MACE-MPA-0 (machine-learned potential) gives InGa2AlO6 (R-3) (+0.75% biaxial strain in the (0001) plane) a V/N of 10.9 Å³/atom.

HSE06 predicts that Ni7Cu (Fm-3m) (keeping the Pd7Cu lattice) (remark: doubtful) has a mean density of states in a window of roughly ±0.2 eV centred on EF of 0.290 states/eV per atom.

PET-OMat-S (machine-learned potential) gives Cs3PO2S2 (Imm2) (remark: without LO-TO splitting) a highest Γ-point phonon frequency of 1011 cm⁻¹.

PET-OMAD-S (machine-learned potential) gives BaSrSi (Pnma) a V/N of 34.3 Å³/atom.

GGA-PBEsol predicts that RbKAgAs (P21/m) has a Debye temperature from elastic constants of 169.5 K.

GGA-PBEsol gives KMg2BO3Cl2 (R32) a mean clamped-ion dielectric constant of 2.251, an isotropically averaged refractive index n(λ → ∞) of 1.500 and a birefringence (ne − no) of -0.023.

GGA-PBEsol gives L1₂-ordered Pt3Ag (uniaxially strained by +2% along [110]) (remark: without LO-TO splitting) a highest Γ-point phonon frequency of 206 cm⁻¹.

r²SCAN gives Ga4BAs5 (R3m) a calculated band gap of 0.22 eV.

AK13 gives Cs2KCuF6 double perovskite ((111) biaxial strain, ε = -1.6%) a net magnetization of 0.20 μB per atom.

GGA-PBEsol gives ordered In0.5Ga0.5P0.5As0.5 (Pmm2) a V/N of 23.9 Å³/atom.

GGA-PBEsol gives Zr2CO (P4mm) a ΔEf of -1.80 eV per atom.

LDA gives Ag3Co4Si4 (I-43m) a mean density of states in a window of roughly ±0.4 eV centred on EF of 0.596 states/eV per atom.

HSE06 predicts that ordered Cd0.25Zn0.75Te (R3m) (uniaxially strained by +3% along [11-20]) has a calculated band gap of 1.82 eV.

HSE06 gives V3Ge2Sn (Imm2) (remark: doubtful) a net magnetization of 0.70 μB per atom.

vdW-DF gives SrZnO2 (R-3m) a V/N of 19.9 Å³/atom. Experiment gives SrZnO2 (Pnma) a volume of 13.90 Å³/atom (diffraction).

r²SCAN gives CaAu2GaAl (I-4m2) (keeping the CaZn2GaAl lattice) a mean density of states in a window of roughly ±0.2 eV centred on EF of 0.420 states/eV per atom, a Drude plasma energy ħω_p averaged over directions of 6.575 eV, a bare in-plane plasma frequency ωp,ab of 6.968 eV, an intraband plasma energy for polarisation parallel to the c axis of 5.708 eV, a (ρλ)_avg over directions of 9.908 10⁻¹⁶ Ω m² and an in-plane ρλ product of 8.863 10⁻¹⁶ Ω m².

r²SCAN predicts that HfTa2WO10 (P4mm) (sheared by +1.8% between the [110] and [001] axes) (remark: without LO-TO splitting) has a highest Γ-point phonon frequency of 1032 cm⁻¹.

r²SCAN predicts that LaBiAl2O6 (R3) ((0001) biaxial strain, ε = +3%) has a low-frequency dielectric constant of 75.3.

DD-r2SCANH gives CdZn2S3 (Cc) (under 2 GPa) a calculated band gap of 3.46 eV.

GGA-PBEsol gives HfTiBS (R3m) a V/N of 14.2 Å³/atom.

PET-OMat-S (machine-learned potential) gives TaAgPtNi (I-4m2) an elastic stiffness c44 of 82.45 GPa and a Poisson's ratio (Hill) of 0.386.

rVV10 predicts that Cu2TeBr6 (R-3) (uniaxially strained by +2.4% along [1-100]) has an E_strain of 1.377 meV per atom and a stress along the uniaxial loading direction (positive for tension) of 0.620 GPa.

r²SCAN predicts that TiMo3S6Te2 (P3m1) ((0001) biaxial strain, ε = +3%) has a mean density of states in a window of roughly ±0.4 eV centred on EF of 0.234 states/eV per atom.

GGA-PBEsol predicts that NiAs-type CrSe (P6_3/mmc) (remark: not the ground state) has a V/N of 17.0 Å³/atom. When it is measured, the volume is 17.97 Å³/atom (diffraction).